BLYP run on monoclinic Al2GeSiO7 [Cm], substitutional fluorine on the oxygen site (site 5 of 5), 14.3% F finished: net spin magnetic moment per cell = 1 μB
PBE+D3(BJ) run on rutile GeO2 [P42/mnm], B substituting for Ge, 1 in 8 (remark: doubtful: the moment doesn't fit the electron count, so bands are partly filled on this k-mesh) finished: net spin magnetic moment per cell = 0.656 μB, largest local spin magnetic moment μ_spin = 0.111 μB
DFT (PBEsol) run on tetragonal ZrCuSi2 [P4/nmm], substitutional indium on the silicon site (4-fold site), 1 in 16 finished: lattice parameter a = 3.709 Å, lattice parameter c = 8.966 Å, average distance from the dopant site to its 4 nearest neighbors = 2.591 Å, relative change in volume per atom = 1.857 %
AM05 run on ordered In0.5Al0.5Se0.5Te0.5, atomically thin sheet (remark: doubtful) finished: conduction band minimum below the vacuum level = 4.17 eV
DFT-LDA run on zinc-blende GaSb [F-43m], (110) surface, 8.6 Å film finished: ionization energy = 4.70 eV; vs experiment: ionisation energy 4.79 eV (single crystal, (110) face, 1x1 surface)
DFT (PBEsol) run on triclinic MnBi2Se4 [P-1] (remark: not the ground state) finished: largest local spin magnetic moment μ_spin = 4.137 μB; vs experiment: MnBi2Se4 (C2/m): ordered moment 3.45 μB (single crystal, for Mn, 4.2 K, single-crystal neutron diffraction)
DFT (PBE) run on tetragonal ordered In0.6Ga0.4P [I-4m2], (100)-oriented surface, 6.1 Å film finished: conduction band minimum below the vacuum level = 4.65 eV
DFT (PBEsol) run on orthorhombic ZrTi2N3 [Immm], (010)-oriented surface, 4.4 Å film finished: workfunction = 2.63 eV
DFT (PBE) run on alpha-quartz SiO2 [P3_121], (0001)-oriented surface, 12.7 Å film finished: conduction band minimum below the vacuum level = 4.67 eV; vs experiment: SiO2 (amorphous): electron affinity 0.9 eV (300 K, approximate)
PBE+D3(BJ) run on tolbachite (CuCl2) [C2/m], atomically thin sheet, 2 layers finished: largest local spin magnetic moment μ_spin = 0.510 μB
DFT-LDA run on Pd [Fm-3m] (remark: doubtful) finished: DOS near E_F (about ±0.4 eV) = 1.586 states/eV per atom
DFT (PBE) run on Nb3B2 [P4/mbm], (100) surface, 9.2 Å film (remark: doubtful: it includes the strain energy of another functional's geometry) finished: E_surf = 3.25 J m⁻²